Q: What does r²SCAN give for TiSiO₄ in C2 (+4.5% [001] uniaxial strain)?
A: The elastic strain energy is 4.934 meV atom⁻¹ and the applied uniaxial stress (σ > 0 for tension) is 2.758 GPa.

Q: What does GGA-PBEsol give for Pb₃SnSe₄ in Pm-3m?
A: The atomic volume is 27.8 Å^3/atom.

Q: What does GGA-PBEsol give for Bi₂Sn₂Ni₃ in C2/m ((010) in-plane biaxial strain of -1%)?
A: The atomic volume is 18.7 Å^3/atom.

Task: estimate the rev-vdW-DF2 result for Hf2SSe3 in P3m1.
Answer: elastic stiffness c13 10.37 GPa, elastic stiffness c33 40.78 GPa, elastic stiffness c44 11.43 GPa and Poisson's ratio from the Hill-averaged bulk and shear moduli 0.223

Q: What does MACE-MPA-0 (machine-learned potential) give for Nb₃TaN₄ in R-3m?
A: The formation energy is -0.93 eV per atom.

Task: estimate the GGA-PBE result for TiO₂ in P3₁21 (+0.5% [0001] uniaxial strain).
Answer: conduction-band effective mass 1.20 m0
Measurements on unstrained TiO2 (anatase, I41/amd) find an electron mass of 1 m_e (smallest effective mass, slightly oxygen-deficient).

Q: What does MEAM (force field) give for Mn3Co5 in Im-3m (remark: without LO-TO splitting)?
A: The highest Γ-point phonon frequency is 258 1/cm.

Q: What does revTPSS give for C15 V₂Hf in Fd-3m?
A: The total density of states (TDOS) at EF is 2.493 states/eV per atom.

Task: estimate the PET-OMat-S (machine-learned potential) result for Al₂MoB₂ in Imm2.
Answer: atomic volume 12.6 Å^3/atom

Q: What does PET-OMAD-S (machine-learned potential) give for WVZrC₂ in R3m?
A: The elastic stiffness c44 is 89.27 GPa, the Poisson's ratio from the Hill-averaged bulk and shear moduli is 0.295, the longitudinal sound velocity vl (polycrystalline) is 6.175 km s⁻¹, the isotropic aggregate VS is 3.329 km s⁻¹ and the Debye temperature derived from elastic moduli is 484.0 K.

Q: What does PBE+D3(BJ) give for MoWS₃Te in P3m1 ((0001) in-plane biaxial strain of +3%)?
A: The atomic volume is 19.7 Å^3/atom.

Task: estimate the GGA-PBEsol result for MoCr₂O₉ in P4/mmm (P = 10 GPa).
Answer: atomic volume 11.7 Å^3/atom

Q: What does r²SCAN give for PbTiO3 in Amm2?
A: The calculated VBM–CBM gap is 2.48 eV.

Task: estimate the GGA-PBE result for GaInSb₂ in P3m1 (remark: doubtful).
Answer: G_VRH 22.39 GPa, E_VRH 56.49 GPa, elastic stiffness c11 71.16 GPa, elastic stiffness c12 26.01 GPa, elastic stiffness c13 18.70 GPa and elastic stiffness c33 86.15 GPa

Task: estimate the LDA result for SnGa₂Cd₃O₈ in Cm ((001) in-plane biaxial strain of -1.2%) (remark: doubtful).
Answer: hole effective mass (harmonic mean over directions) 1.698 m0

Q: What does PBE+D3(BJ) give for 1T-HfS₂ in P-3m1?
A: The elastic stiffness c33 is 44.47 GPa, the elastic stiffness c44 is 12.54 GPa and the Poisson's ratio from the Hill-averaged bulk and shear moduli is 0.210.

Q: What does PBE+D3 give for w-InN ((0001) in-plane biaxial strain of +1.5%) (remark: without LO-TO splitting)?
A: The highest Γ-point phonon frequency is 538 1/cm.
Experiment gives InN (F-43m) a highest zone-centre phonon of 457 cm⁻¹ (film, Raman scattering).

Task: estimate the SevenNet-l3i5 (machine-learned potential) result for Re₂LuSiC in Cmcm.
Answer: compression modulus 212 GPa

Task: estimate the GGA-PBEsol result for a sheet of ZnCl2 (on the lattice of NiCl2).
Answer: conduction band minimum below the vacuum level 2.93 eV

Task: estimate the GGA-PBE result for ScGaN2 in R-3m (+0.5% biaxial strain in the (0001) plane).
Answer: calculated VBM–CBM gap 1.46 eV

Q: What does GGA-PBE give for Pb₂SSe in C2/m (remark: doubtful: it includes the strain energy of another functional's geometry)?
A: The formation energy is -0.54 eV per atom.

Q: What does r²SCAN give for In2NP in P3m1 (at 1.5 GPa)?
A: The calculated VBM–CBM gap is 0.00 eV.

Task: estimate the r²SCAN result for Ga₂AlYN₄ in I-4 (+1.6% [001] uniaxial strain).
Answer: atomic volume 12.7 Å^3/atom

Q: What does GGA-PBEsol give for TiRuCN in P6₃mc (P = 4 GPa)?
A: The atomic volume is 9.9 Å^3/atom.

Task: estimate the HSE06@PBE result for Ga8PAs7 in Cm (+5.4% shear strain between [001] and [010]).
Answer: calculated minimum direct energy gap 0.714 eV

Q: What does GGA-PBEsol give for KLaZr2O6 in I-42m (+1.2% biaxial strain in the (001) plane)?
A: The calculated minimum direct energy gap is 3.584 eV.

Q: What does r²SCAN give for Nb₃Ti₃C₄ in P3m1 (at the lattice parameters of Ti₃V₃C₄)?
A: The N(E) within ~0.2 eV of EF is 0.498 states/eV per atom.

Q: What does PET-OMat-S (machine-learned potential) give for Mn₄TiCaSi₄ in C2/m?
A: The formation energy is -0.43 eV per atom.

Task: estimate the GGA-PBE result for TiSnBa₂O₆ in P4/mmm (shear strain of +3% between the [100] and [001] directions).
Answer: conduction-band effective mass 0.38 m0

Q: What does BLYP+D3 give for CuCsCl₃ in C222₁ ((001) in-plane biaxial strain of -0.5%)?
A: The atomic volume is 28.8 Å^3/atom.
Measurements on unstrained CuCsCl3 (P6122) find a volume of 26.94 Å³/atom (diffraction).

Q: What does PET-OMat-S (machine-learned potential) give for Pd4SiGe3 in R3?
A: The formation energy is -0.36 eV per atom.

Task: estimate the SCAN result for an ultrathin sheet of Sb₂Se₂Te (+4.5% equibiaxial in-plane strain) (remark: doubtful).
Answer: E_vac − E_VBM 5.47 eV